Calculated properties

[HISS+SOC] Mg₂Hg₄Se₃S₃ (P1): calculated minimum vertical band gap = 1.708 eV
[HSE06] InGaSTe₂ (Cc), biaxial ε∥ = -1.5%, (001) plane: calculated minimum vertical band gap = 2.094 eV
[vdW-DF2] rock-salt PbSe (Fm-3m), +2.4% biaxial strain in the (110) plane: calculated minimum vertical band gap = 0.687 eV; vs experiment: unstrained PbSe (rocksalt, Fm-3m): smallest direct gap 0.29 eV (300 K)
[DD-RSH-CAM] barium aluminum sulfide (Cccm): calculated minimum vertical band gap = 5.736 eV; vs experiment: BaAl2S4 (cubic, Pa-3): band gap 4.1 eV
[HSE06+D3(BJ)] Li₂Bi₂O₂SSe (P4mm): calculated minimum vertical band gap = 2.320 eV
[PBE0] AlBNP (Pmc2₁), biaxial ε∥ = +3%, (100) plane: calculated minimum vertical band gap = 2.483 eV
[HISS] Ra₂SrCaBr₈ (C2/m): calculated minimum vertical band gap = 5.865 eV
[QSGW] SiC (P3m1), +3% biaxial strain in the (11-20) plane: calculated minimum vertical band gap = 4.015 eV; vs experiment: unstrained SiC (3C, F-43m): smallest direct gap 6.0 eV (298 K)
[r2SCAN+rVV10+SOC] RbLaIn₂Cl₆ (R3), biaxial ε∥ = +1.6%, (101̄0) plane: calculated minimum vertical band gap = 3.538 eV
[AM05] CdMg3Te4 (Pmm2): calculated minimum vertical band gap = 1.973 eV; vs experiment: CdMg3Te4 (alloy, F-43m): band gap 2.8 eV (film)
[HSE06] MgCdHgS₃ (Cm): calculated minimum vertical band gap = 2.135 eV
[HSE06] CGe₂Si₅ (I4̄2m): calculated minimum vertical band gap = 0.853 eV